{"compound": "Lu2CoGa8", "space_group": "P4/mmm", "observed": "band gap = 0 eV (a metal, no gap)", "method": "MS2", "calculated band gap Eg [eV]": 0.0}
{"compound": "MgCaSr2Cl8", "space_group": "Cmmm", "method": "HSEsol", "calculated band gap Eg [eV]": 6.0}